1. Pr$_2$CaS$_3$ (P$\bar{3}$m1): PBEsol+SOC net magnetic moment μ 0.78 μ_B/atom
2. CuNi$_2$Co (P4/mmm), fixed CoPt$_2$Cu cell: DFT-r2SCAN net magnetic moment μ 0.85 μ_B/atom
3. CuSrCl$_4$ (I4/mcm): HSEsol (remark: not the ground state) net magnetic moment μ 0.17 μ_B/atom
4. Mn$_2$Mg$_2$S$_3$Te (Pm): DFT-r2SCAN net magnetic moment μ 0.00 μ_B/atom
5. GaNiFeMn (F$\bar{4}$3m): DFT-r2SCAN net magnetic moment μ 1.04 μ_B/atom; vs observed: saturation moment per atom = 0.8625 μB (5 K, SQUID magnetometry)
6. SnCrO$_4$ (Cmmm): DFT-r2SCAN net magnetic moment μ 0.33 μ_B/atom
7. V$_3$Ge$_2$Sn (P3m1): PBEsol+SOC (remark: doubtful) net magnetic moment μ 0.31 μ_B/atom
8. Er$_3$As$_2$S (P$\bar{3}$m1), fixed Sc$_3$As$_2$S cell: DFT-PBEsol net magnetic moment μ 1.32 μ_B/atom
9. NiCoPt$_2$ (C2/m): LDA+SOC net magnetic moment μ 0.75 μ_B/atom
10. AuCuTi (I4mm): DFT (LDA) net magnetic moment μ 0.00 μ_B/atom
11. CuNiRhTi (Pmmm), fixed HfRhNiCu cell: WC net magnetic moment μ 0.00 μ_B/atom
12. PbPd$_2$Mn (Fm$\bar{3}$m): optB86b-vdW net magnetic moment μ 1.06 μ_B/atom
13. Ni$_2$PdRu (P4/mmm), fixed MnPdNi$_2$ cell: DFT-PBEsol net magnetic moment μ 0.00 μ_B/atom
14. Cu$_4$FeS$_4$ (I$\bar{4}$2m), uniaxial strain ∥ [001]: +3%: DFT-PBEsol net magnetic moment μ 0.44 μ_B/atom
15. VMgO$_3$ (Cmcm), uniaxial strain ∥ [001]: -2%: AM05 net magnetic moment μ 0.20 μ_B/atom
16. KVF2Cl2 (P4/mmm): r2SCAN+SOC net magnetic moment μ 0.33 μ_B/atom